chalcopyrite CuBS₂ by GGA-PBEsol -> bulk modulus B_0 128 GPa
orthorhombic barium zirconium trisulfide [Cmmm, #65] by M06 -> calculated E_g^dir 2.279 eV [measured: BaZrS3 (distorted perovskite, Pnma): band gap 1.81 eV (ceramic, 300 K, photoluminescence)]
monoclinic HfTiVSi₆ [Cm, #8] by HSE -> density of electronic states g(E) within roughly 0.2 eV on either side of the Fermi level 0.331 states/eV per atom
trigonal CsInW₂O₈ [P3̄m1, #164], (101̄0) biaxial strain, ε = -2% by WC -> calculated E_g^dir 4.311 eV